LDA gives 4H-SnS2 a volume per atom of 22 Å³ per atom.
PBE predicts that CaCl2-type CaBr2 (space group Pnnm) (uniaxial strain ε = +1% along [010]) has a volume per atom of 34 Å³ per atom. Experiment gives unstrained CaBr2 (Pnnm) a volume of 32.74 Å³/atom (diffraction).
Stillinger-Weber (force field) gives cadmium zinc sulfide (Cd3ZnS4) (space group Pm) a volume per atom of 23 Å³ per atom.
MACE-MPA-0 (machine-learned potential) predicts that ZrTaNb2N4 (space group R-3m) has a volume per atom of 11 Å³ per atom.
PBE+D3 gives paraguanajuatite (Bi2Se3) a volume per atom of 29 Å³ per atom. In experiments on it, the volume is 28.38 Å³/atom (diffraction).
PBE predicts that Fe3Co2Ni (space group P4/mmm) (-3% biaxial strain in the (001) plane) has a volume per atom of 11 Å³ per atom.
GFN1-xTB (tight binding) gives Ti3GeO8 (space group P3m1) (biaxially strained by +1% in the (11-20) plane) a volume per atom of 21 Å³ per atom.
r2SCAN gives Ti3ZrNb2N6 (space group P3m1) a volume per atom of 10 Å³ per atom.
PBEsol gives cesium chloride (CsCl) (space group P6_3/mmc) a volume per atom of 50 Å³ per atom. As measured, CsCl (Pm-3m) has a volume of 34.84 Å³/atom (diffraction).
PET-MAD-S 1.6 (machine-learned potential) predicts that MoSiC2 (space group P3m1) (P3m1 order with 38% unlike pairs) has a volume per atom of 12 Å³ per atom.
LDA gives SiSn (space group P6_3mc) a volume per atom of 26 Å³ per atom.
PBEsol gives hafnium tungsten zirconium silicide (HfWZr2Si4) (space group Pm) a volume per atom of 16 Å³ per atom.
optB88-vdW+U predicts that MgO (space group F-43m) has a volume per atom of 12 Å³ per atom. In experiments on MgO (Fm-3m), the volume is 9.44 Å³/atom (diffraction).
PBE gives Ge-II a volume per atom of 19 Å³ per atom. In experiments on Ge (Fd-3m), the volume is 22.63 Å³/atom (diffraction).
PBE predicts that the Nd-Co-Sn compound Nd6Co2Sn (space group Immm) has a volume per atom of 28 Å³ per atom.
PBEsol predicts that Si7C (space group P-43m) (-1.6% biaxial strain in the (111) plane) has a volume per atom of 17 Å³ per atom.
PBE+D3(BJ) predicts that vanadium platinum telluride (VPtTe4) (space group C2/m) has a volume per atom of 25 Å³ per atom.
SevenNet-0 (machine-learned potential) gives the Ag-Cu-Sn compound Ag3Cu3Sn2 (space group Amm2) a volume per atom of 17 Å³ per atom.
PBE gives barium selenide (BaSe2) (space group I4/mmm) a volume per atom of 37 Å³ per atom. As measured, BaSe2 (C2/c) has a volume of 33.10 Å³/atom (diffraction).
PBE gives In8SeSTe6 (space group Cmm2) (under an applied pressure of 3 GPa) a volume per atom of 29 Å³ per atom.
PBEsol predicts that HfV4C2N3 (space group R3m) (at 8 GPa) has a volume per atom of 9 Å³ per atom.
SevenNet-l3i5 (machine-learned potential) gives zirconium titanium nitride (Zr2Ti3N5) (space group C2/m) (uniaxial strain ε = +1.2% along [001]) a volume per atom of 11 Å³ per atom.
PBE gives Te2MoO9 (space group Cmmm) a volume per atom of 15 Å³ per atom.
PET-OMat-S (machine-learned potential) predicts that hafnium molybdenum oxide (HfMoO5) (space group C2/m) (uniaxial strain ε = -1.6% along [100]) has a volume per atom of 15 Å³ per atom.
PBEsol gives WTeO6 (space group P4mm) a volume per atom of 14 Å³ per atom.
PET-OMat-S (machine-learned potential) gives Te2V2O9 (space group Fdd2) a volume per atom of 14 Å³ per atom. In experiments on it, the volume is 13.21 Å³/atom (diffraction).
SevenNet-l3i5+D3(BJ) (machine-learned potential) predicts that SnHfS2Se2 (space group P3m1) has a volume per atom of 24 Å³ per atom.
MACE-MPA-0 (machine-learned potential) predicts that ruthenium nickel germanide (RuNiGe2) (space group P2_1) (under an applied pressure of 4 GPa) has a volume per atom of 13 Å³ per atom.
PBE gives BaPbTi2O6 (space group Fm-3m) a volume per atom of 13 Å³ per atom.
MEAM (force field) predicts that 9R Li (space group R-3m) has a volume per atom of 21 Å³ per atom. Experimentally, it has a volume of 21.06 Å³/atom (20 K, diffraction).
PBEsol predicts that Ag2AuCl3 (space group P-3m1) has a volume per atom of 20 Å³ per atom.
PBE+U predicts that lithium aluminum vanadium oxide (LiAlVO4) (space group Imma) has a volume per atom of 10 Å³ per atom.